Computed values

Compound & Symmetry & System & Theory & Remark & Result & lab value \\
\hline
cubic ZnS & - & at 3 gigapascals & Stillinger-Weber (force field) & - & atomic volume 19.2 Å^3/atom & ZnS (F-43m) at ambient pressure: volume 19.84 Å³/atom (diffraction) \\
delafossite CuAlO$_2$ & R$\bar{3}$m & - & r²SCAN & doubtful & hole effective mass (harmonic mean over directions) 1.935 m_e & hole mass 0.6 m_e (delafossite 3R, single crystal, in the basal plane, 300 K, ARPES) \\
Cu & - & - & r²SCAN & - & atomic volume 11.4 Å^3/atom & volume 11.81 Å³/atom (diffraction) \\
SrAlGeH & P3m1 & +2% biaxial strain in the (0001) plane, other dimensions held & PBE & - & total energy per atom referenced to zero strain 7.304 meV per atom; ⟨σ$_∥$⟩ (tension positive) 2.971 GPa & - \\